Simulation summary

monoclinic HfO4Si in P2, no. 3 / HSE06@PBE / calculated bandgap energy 6.48 eV [observed: HfO4Si (amorphous): band gap 6.0 eV]
orthorhombic As2GeKNa in Ima2, no. 46 / GGA-PBE / calculated bandgap energy 0.70 eV
orthorhombic LiNb2O5 in Pnma, no. 62 / r²SCAN (remark: doubtful: a missing or small moment may come from starting with too little spin, or none) / calculated bandgap energy 0.00 eV
α-cristobalite-type CO2 in P4_12_12, no. 92, at p = 9 GPa / HSE06@PBE / calculated bandgap energy 9.05 eV
rock-salt AgBr in Fm-3m / HSE06@PBE / calculated bandgap energy 1.94 eV [observed: band gap 2.7 eV (rock-salt)]
YScInN3 in P3m1, +1.5% shear strain between [11-20] and [1-100] / PBE0 / calculated bandgap energy 2.92 eV
trigonal Al2C4Cr3Ti3 in P-3m1, no. 164 / GGA-PBE / calculated bandgap energy 0.00 eV
β-Pb3P2O8 in R-3m, +3% biaxial strain in the (11-20) plane / HSE06@PBE / calculated bandgap energy 4.52 eV
NbBi in I41md, -1.6% biaxial strain in the (001) plane / GGA-PBE / calculated bandgap energy 0.00 eV
rhombohedral PbSnTe2 in R-3m, no. 166 / LDA (VWN) / calculated bandgap energy 0.38 eV
monoclinic AgAlO8W2 in P2/c, no. 13 / HSE06@PBE / calculated bandgap energy 4.14 eV
SnGeSi2O8 in P3m1 / PBE0@PBE / calculated bandgap energy 5.27 eV
hexagonal CdSe, biaxially strained by -1.6% in the (0001) plane / GGA-PBE / calculated bandgap energy 0.62 eV [observed: unstrained CdSe (P63mc): band gap 1.7 eV (300 K)]
tetragonal ordered Ba0.5Sr0.5TiO3 in P4mm, no. 99, biaxially strained by +1.5% in the (001) plane / PBE0 / calculated bandgap energy 3.97 eV [observed: Ba0.5Sr0.5TiO3 (alloy, Pm-3m): band gap 3.46 eV (film, optical absorption edge)]
trigonal MoO9W2 in P-3m1, no. 164 / HSE06@PBE / calculated bandgap energy 1.91 eV
trigonal ordered In0.5Al0.5N in P3m1, no. 156 / HSEsol / calculated bandgap energy 2.05 eV [observed: In0.5Al0.5N (alloy, wurtzite, P63mc): optical gap 2.56 eV (film, sputtered on sapphire, degenerate n-type 10^20-10^21 cm-3, Burstein-Moss shifted)]
trigonal CaLi2O4Zr in P-3m1, no. 164 / r²SCAN / calculated bandgap energy 0.62 eV
orthorhombic F4K2OTe in Cmcm, no. 63, at p = 5 GPa / HSE06@PBE / calculated bandgap energy 6.36 eV
trigonal ordered Cd0.5Zn0.5O in P3m1, no. 156, (0001) biaxial strain, ε∥ = +2%, ε⊥ = 0 / HSE / calculated bandgap energy 1.47 eV
tetragonal Li2Sn5 in P4/mbm, no. 127 / AM05 / calculated bandgap energy 0.00 eV
sphalerite (SZn) / GW (G₀W₀@PBEsol) / calculated bandgap energy 3.33 eV [observed: band gap 3.84 eV (β, zincblende)]
tetragonal MgNaSb in P4/nmm, no. 129, biaxially strained by -3.6% in the (001) plane / GW (G₀W₀@LDA) / calculated bandgap energy 1.48 eV
rhombohedral In2N8Sc5Y in R3m, no. 160 / r²SCAN+D3(BJ) / calculated bandgap energy 1.01 eV
rhombohedral B2HgO6Sr2 in R-3m, no. 166, (0001) biaxial strain, ε∥ = -3%, ε⊥ = 0 / HSE06@PBE / calculated bandgap energy 3.19 eV
BaPbHf2O6 in I-42m / HSE06@PBE / calculated bandgap energy 4.63 eV
orthorhombic NbS8Ta2V in Pmmm, no. 47, (001) biaxial strain, ε∥ = -3%, ε⊥ = 0 / GGA-PBEsol / calculated bandgap energy 0.00 eV
Ge2SbGaTe5 in P3m1, -1.5% biaxial strain in the (0001) plane / vdW-DF-cx / calculated bandgap energy 0.00 eV
w-BN in P63mc / HSEsol / calculated bandgap energy 6.40 eV [observed: BN (h-BN, P63/mmc): band gap 5.9 eV (approximate)]
rock-salt CaSe in Fm-3m / HSE06@PBE / calculated bandgap energy 3.09 eV [observed: band gap 3.85 eV (NaCl type, single crystal, 2 K, indirect, X conduction band to Γ valence band)]
monoclinic BiSbTe3 in C2, no. 5 / GGA-PBE / calculated bandgap energy 0.00 eV
cubic AlAs, -0.75% uniaxial strain parallel to [111] / HSE06@PBE / calculated bandgap energy 2.04 eV [observed: unstrained AlAs (F-43m): band gap 2.16 eV (298 K)]
monoclinic CN5Nb3V3 in Cm, no. 8 / r²SCAN / calculated bandgap energy 0.00 eV